Computed values

At the r2SCAN+rVV10 level, RbAg3Te2 (rubidium silver telluride) (P-1) (nonmagnetic calculation) shows a volumetric mass density of 6.55 g/cm3 and a cohesive energy Ec of 3.01 eV/atom.
According to DFT (r2SCAN), a (31-2) slab of La3BiO6 (lanthanum bismuth oxide) (P2_1/c) has a valence band maximum below the vacuum level of 4.48 eV.
At the DFT (r2SCAN) level, BiOF (Pbcm) shows a formation energy per atom of -1.95 eV/atom.
According to DFT (r2SCAN), CuMnVO4 (copper manganese vanadium oxide) (Cmcm) (remark: with a line 98% as strong at 785 cm⁻¹) has a wavenumber of the strongest IR band of 674 cm^-1.
At the DFT (r2SCAN) level, a (010) slab of LiZr2N3 (lithium zirconium nitride) (Cmcm) shows a surface formation energy of 1.31 J/m^2.
According to DFT (r2SCAN), CsCl-type Mg0.5Hg0.5 has a volumetric mass density of 9.14 g/cm3, a ΔE vs. competing phases of -29 meV atom⁻¹, a cohesive energy Ec of 1.31 eV/atom and a total DOS at the Fermi energy of 0.31 per eV per atom.
According to DFT (r2SCAN), LiTa3B8 (lithium tantalum boride) (P6/mmm) has a formation energy per atom of -0.61 eV/atom.
At the DFT (r2SCAN) level, Sc4GeS2 (Pnma) shows a total magnetic moment per atom of 0.00 Bohr magnetons per atom.
At the r2SCAN+rVV10 level, a (111) slab of Hf3Si2 (hafnium silicide) (P4/mbm) shows a surface formation energy of 2.47 J/m^2.
At the DFT (r2SCAN) level, Ag4Se5S (Pmmn) shows a formation energy per atom of 0.01 eV/atom.
At the isotropic Eliashberg theory in r2SCAN level, intermetallic LaMgAl3 (I4mm) (spin-orbit: if heavy) shows an isotropic Eliashberg Tc of 0.0 K.
At the r2SCAN+DMFT at 600 K with a fixed double counting level, DyFe2Co2B (Cmm2) shows a relative resistivity variation (assumed scattering rate 1/τ → 0.1/τ) of 3 %, a S²σ (paramagnetic, DMFT, T = 600 K) of 0.0 μW/(cm K²) and a κe(600 K) from paramagnetic DMFT of 11.1 W/m-K.
At the the Boltzmann equation for a metal (on r2SCAN's electron-phonon coupling, with PBEsol's spin-orbit correction) level, HfAu (P4/nmm) shows a r2SCAN electron mean free path at 300 K, including any spin-orbit correction of 8.6 nm, a r2SCAN electron-phonon resistivity at 300 K, SOC-corrected where applicable of 18.41 μΩ cm, a r2SCAN resistivity of a square wire of width 8 nm at 300 K, including any spin-orbit correction of 29.1 μΩ cm, an electron transport relaxation time τtr at 300 K (Drude model, r2SCAN, incl. any SOC correction) of 14.3 fs, a ratio of worst-direction to best-direction resistivity in r2SCAN, after any SOC correction of 2.16 and a phonon-limited resistivity at 300 K along the most conductive direction (r2SCAN, with any spin-orbit correction) of 15.12 μΩ cm.
According to an optimally tuned hybrid (PBE-based), Cs2RbErO3 (cesium rubidium erbium oxide) (C2/m) (remark: 4f levels left out) has a theoretical Eg^dir − Eg (optimally tuned hybrid) of 0.00 eV, a tuned fraction of short-range exact exchange of 24.3 % and a mean-square spread of the Wannier orbital chosen for optimal tuning of 1.78 Å².
At the Eliashberg theory (on r2SCAN's linear response, with PBEsol's spin-orbit correction) level, intermetallic TaRu2Zn (Fm-3m) shows a λep⟨(ħω)²⟩ of 161 meV² and a logarithmic average phonon frequency ω_log in r2SCAN, including any spin-orbit correction of 17.1 meV.
At the r2SCAN+rVV10 level, the (01-12) surface of HfTaFe4 (P-3m1) shows a work function Φ of 4.04 eV.
At the r2SCANh level, Ca5Ge3O11 (P-1) (remark: without LO-TO splitting) shows an ω_max(Γ) of 837 cm^-1.
At the r2SCAN+rVV10 level, ordered MgSn0.5Si0.5N2 (I-42m) shows a volumetric mass density of 4.35 g/cm3, a ΔE vs. competing phases of 72 meV atom⁻¹ and a cohesive energy Ec of 4.81 eV/atom.
At the HSE06 with independent particles, at long wavelengths level, SmAg3Se3 (samarium silver selenide) (R-3) shows a static birefringence Δn (HSE06, IPA) of 0.107 and a HSE06 independent-particle refractive index in the long-wavelength limit of 2.73.
According to HSEsol, ZnAlPSe (R3m) has a total magnetic moment per atom of 0.00 Bohr magnetons per atom.
According to r2SCAN+U, VP2O6 (C2/c) has an average volume per atom of 11.7 A^3/atom.
According to a fit to the RPA's screening (on r2SCAN's bands), KInTe2 (potassium indium telluride) (I4/mcm) has a screening parameter μ of 1.13 Å⁻¹.
According to r2SCAN+rVV10, huntite-type SmAl3(BO3)4 has a formation energy per atom of -3.13 eV/atom.
According to DFT (r2SCAN), Sc2SnI2 (scandium tin iodide) (R-3m) has a volumetric mass density of 4.81 g/cm3, a ΔE vs. competing phases of 17 meV atom⁻¹ and a cohesive energy Ec of 3.87 eV/atom.
At the r2SCAN+DMFT at 600 K with no U on the anions, paramagnetic, at long wavelengths level, MgV2O5 (magnesium vanadium oxide) (Cmcm) shows a static electronic refractive index (DFT+DMFT) of 2.073.
According to DFT (r2SCAN), Hf2TaSi2 (hafnium tantalum silicide) (P4/mbm) has an average volume per atom of 17.1 A^3/atom.
At the r2SCAN+U level, Fe19Si12O48 (P-1) shows a total magnetic moment per atom of 0.03 Bohr magnetons per atom.
According to hybrid DFT (HSE06), Ni2GeO4 (Fd-3m) has a highest zone-centre vibrational wavenumber from HSE06, excluding the LO shift of 770 cm^-1, a band strength A of the most intense infrared absorption with the HSE06 hybrid functional of 1918 km/mol per formula unit, a total IR intensity per unit volume (HSE06) of 56.20 km/mol per Å³, a HSE06 intensity of the strongest IR band as a share of the total IR intensity of 49 % and a wavenumber of the most intense infrared band calculated with HSE06 of 663 cm^-1.
According to hybrid DFT (HSE06), ordered Cs0.75K0.25S (Pmm2) has a theoretical energy band gap of 2.68 eV.
According to BSE on r2SCAN, monoclinic Ag2CO3 has a C K-edge linear dichroism of 24.70 Mb and a BSE core-exciton binding energy of the first C K-edge peak of 1.2 eV.
According to hybrid DFT (HSE06), NaCl-type SrTe has a theoretical min. direct gap of 3.26 eV. In experiments on it, the smallest direct gap is 3.6 eV (optical spectroscopy).
According to r2SCAN+rVV10, ordered Mg0.5Cd0.5Te0.25Se0.75 (C2) has an average volume per atom of 28.7 A^3/atom.